First-principles data

Th4Co3Sb8 [No. 115] was studied in r²SCAN+rVV10 (remark: the magnetic order is undecided), where its net moment equals 0.22 μB/atom.
LaMn2P2 [No. 139] was studied in r²SCAN, with independent particles, where its film's extinction coefficient k at 365 nm equals 2.09 and its film's refractive index n at 365 nm equals 2.71.
LaFeSi [No. 129] (gap: HSE06, wavelength: 365, period: 100, width: 30, height: 150) was studied in Meep, on r²SCAN, where its wire-grid extinction ratio at 365 nm equals 32.9 dB and its wire-grid transmittance at 365 nm equals 64 %.
Sc2Ge2O7 [No. 14] was studied in r²SCAN, where its computed band gap equals 4.58 eV.
Ag2BeSiS4 [No. 82] was studied in r²SCAN, where its density equals 4.14 g/cm³, its energy above competing phases equals -3 meV/atom and its cohesive energy equals 3.91 eV/atom.
Within Boltzmann equation in r²SCAN, MgZn2Se3 [No. 9] is found to have a ratio of the best direction's lattice thermal conductivity to the worst's at 300 K by the Boltzmann equation in r2SCAN of 1.15, a lattice thermal conductivity in its worst direction at 300 K by the Boltzmann equation in r2SCAN of 10.69 W/(m K), a mean width of the phonons, as a share of their frequency, at 300 K by the Boltzmann equation in r2SCAN of 0.85 % and a mean lattice thermal conductivity in r2SCAN at 300 K of 11.4 W/(m K). In experiments on MgZn2Se3 (alloy, P63mc), the thermal conductivity is 2.287 W/(m K) (295 K, photopyroelectric calorimetry).
Mg2CdSe3 [No. 9] was studied in r²SCAN, where its lattice thermal conductivity in its best direction at 300 K by the Boltzmann equation in r2SCAN equals 6.39 W/(m K).
Ca2GeV2O8 [No. 12] was studied in Meep, on r²SCAN+U with the gap of HSE06, where its wire-grid extinction ratio at 365 nm equals 2.3 dB and its wire-grid transmittance at 365 nm equals 88 %.
Al2Te3 [Cc] was studied in r²SCAN+rVV10, where its density equals 4.57 g/cm³, its energy above competing phases equals -19 meV/atom and its cohesive energy equals 3.53 eV/atom. In the lab, Al2Te3 (defect wurtzite) shows a density of 4.5 g/cm³. In the lab, Al2Te3 (phase not stated) shows a cohesive energy of 3.36 eV per atom (heats of formation).
Within r²SCAN+rVV10, PbCl2-type BaBrCl [Pnma] is found to have a shear modulus of 17 GPa and a Young's modulus of 43 GPa.
Within r²SCAN, a SrPtSn3(101) slab [No. 107] is found to have a surface energy of 0.67 J/m2.
BaY6Mg2O12 [P-6] was studied in HSE06, where its computed least direct gap equals 4.78 eV.
Within r²SCAN, Na4SiO4 [No. 2] is found to have an energy of formation of -2.28 eV/atom. Experimentally, Na4SiO4 (P-1) has a formation enthalpy of -503.5 kcal/mol (298 K).
Pd3Te [No. 82] was studied in r²SCAN, for the best-conducting or the mean polarisation (remark: above a zero of ε1 at 0.21 eV that is too damped to count), where its energy of the lowest plasmon for the best-conducting or the mean polarisation equals 16.59 eV.
SrCu2O2 [I41/amd] (temperature: 300, mass of: Cu, mass: 16.0) was studied in Boltzmann equation in r²SCAN+U, with Cu's mass set to 16, where its share of the lattice thermal conductivity that is tunnelling between modes at 300 K by the Boltzmann equation in r2SCAN+U, with one element's mass changed equals 9.89 %, its share of the heat-carrying phonons' scattering that is by four-phonon collisions at 300 K by the Boltzmann equation in r2SCAN+U, with one element's mass changed equals 20.1 %, its free path beyond which half of the heat is carried at 300 K by the Boltzmann equation in r2SCAN+U, with one element's mass changed equals 14.5 nm, its lattice thermal conductivity along a at 300 K by the Boltzmann equation in r2SCAN+U, with one element's mass changed equals 4.13 W/(m K), its lattice thermal conductivity along b at 300 K by the Boltzmann equation in r2SCAN+U, with one element's mass changed equals 4.13 W/(m K) and its lattice thermal conductivity along c at 300 K by the Boltzmann equation in r2SCAN+U, with one element's mass changed equals 3.71 W/(m K).
Within r²SCAN+rVV10, a La4SnBi2(101) slab [No. 122] is found to have a surface energy of 0.96 J/m2.
a K2TeS2(111) slab [No. 36] was studied in r²SCAN+rVV10, where its surface energy equals 0.35 J/m2.
Within Boltzmann equation in r²SCAN, LiHoSe2 [No. 166] is found to have a mean width of the phonons, as a share of their frequency, at 300 K by the Boltzmann equation in r2SCAN of 11.21 %.
ZnBeO2 [No. 33] (element: O, site: O2) was studied in the Bethe-Salpeter equation for an X-ray absorption spectrum (on r²SCAN's bands) (remark: at one of O's 2 sites), where its cross-section at the first peak of the O K edge by the Bethe-Salpeter equation equals 1.41 Mb.
YInS3 [No. 11] was studied in HSE06, where its computed least direct gap equals 3.08 eV, its computed band gap with spin-orbit coupling equals 3.07 eV, its density equals 3.52 g/cm³ and its energy above competing phases equals 37 meV/atom.
Within r²SCAN, Na3WN3 [No. 9] is found to have a net moment of 0.00 μB/atom.
Ag2HgSiSe2S2 [No. 5] was studied in HSE06, where its computed band gap equals 1.26 eV.
BaSrCeBiO6 [No. 2] was studied in HSE06, where its computed least direct gap equals 1.71 eV.
Within G₀W₀@r²SCAN, Ta4CN [No. 164] is found to have a lifetime of electrons at 2 eV by G0W0 of 10.3 fs, an inelastic mean free path of electrons at 2 eV by G0W0 of 5.3 nm, an inelastic mean free path of electrons at 5 eV by G0W0 of 0.7 nm, a lifetime of holes at 2 eV by G0W0 of 14.9 fs and an inelastic mean free path of holes at 2 eV by G0W0 of 4.4 nm.
Bi2ZnO4 [No. 12] was studied in DD-RSH-CAM with spin-orbit coupling, where its computed excess of the least direct gap over the band gap by DD-RSH-CAM equals 0.39 eV.
The (100) surface of MgAl2S4 [Fd-3m] (another cut) was studied in r²SCAN (remark: may be polar), where its surface energy equals 0.86 J/m2.
Ga2GeTe [No. 122] (pair: Ge Te) was studied in PET-MAD scaled to r²SCAN+rVV10, in a cluster expansion on structures that the potential relaxed and DFT didn't, where its disordering temperature by a learned potential's cluster expansion, scaled to DFT equals 1060 K, its temperature of full disorder by a learned potential's cluster expansion, scaled to DFT equals 1080 K, its share of antisites at 1000 K by a learned potential's cluster expansion, scaled to DFT equals 4.2 % and its ordering energy by a learned potential's cluster expansion, scaled to DFT equals 67 meV per atom.
Within r²SCAN, beta-LiGaO2 is found to have a bulk modulus of 95 GPa.
MoPt2 [No. 71] was studied in r²SCAN+rVV10, where its spin polarisation of the current, negative for the minority spin equals 0.00 %, its root-mean-square Fermi velocity equals 5.99 10⁵ m/s, its lowest plasma frequency of any direction equals 4.41 eV, its resistivity times mean free path equals 8.5 10⁻¹⁶ Ω m², its resistivity times mean free path, along the best axis equals 5.1 10⁻¹⁶ Ω m² and its resistivity times mean free path, along the worst axis equals 15.0 10⁻¹⁶ Ω m².
Within r²SCAN+U, MgNi2F6 [No. 136] is found to have a volume of 11.1 Å³/atom.
YMn2Pd9 [No. 123] was studied in r²SCAN, with independent particles, where its film's extinction coefficient k at 193 nm equals 1.82 and its film's refractive index n at 193 nm equals 1.10.
Within HSE06+D3, LaTeCl [P4/nmm] is found to have a computed least direct gap of 1.04 eV, a density of 6.17 g/cm³ and an energy above competing phases of -26 meV/atom.